PBEsol run on hexagonal CoGeMn finished: density of states N(E) averaged over approximately EF ± 0.2 eV = 0.774 states/eV per atom, degree of spin polarisation around EF = -9.36 %, maximum spin magnetic moment on a single atom = 2.791 Bohr magnetons; vs lab value: ordered moment = 2.4 μB (hexagonal Ni2In-type, for Mn, NMR)